Computed values

crystal & symmetry & functional & theoretical E$_{gap}$ [eV] & experimental value \\
\hline
RbCl & P63/mmc & DD-RSH-CAM & 8.29 & RbCl (Fm-3m): band gap 8.5 eV \\